First-principles data

Compound, Symmetry, Case, Method, Remark, Calculated electronic band gap [eV], experimental value
rhombohedral ordered Hf0.2Zr0.8N, No. 166, -, LDA, -, 0.0, -
SiGe, Cc, -, HSE06@PBE, -, 1.0, "Si0.5Ge0.5 (alloy, amorphous): optical gap = 1.43 eV (film, hydrogenated a-Si,Ge:H, about 50 at.% Ge, magnetron sputtered, Tauc plot)"
cubic ThPt2, No. 227, in the unit cell of ThIr2, LDA, -, 0.0, "unstrained ThPt2 (I4/mmm): band gap = 0 eV (metallic, no gap)"
orthorhombic TiPtSiGe, No. 31, "ε_[100] = +1%, uniaxial", r2SCAN, -, 0.0, -
wurtzite zinc selenide, -, -, LAK, -, 2.2, "band gap = 2.79 eV (wurtzite, 300 K, direct, light polarized normal to c, photoconductivity)"
NaHg3, Pm-3m, on the lattice of NaPb3, LDA (VWN), -, 0.0, -
Sn3S2Se, P-3m1, on the lattice of Pb3S2Se, HSE06@PBE, "doubtful: the step to a band edge, which was taken from another method's bands, may not hold here", 0.0, -
cubic ordered Cd0.75Zn0.25S, No. 215, at 1.5 gigapascals, LDA, -, 1.2, -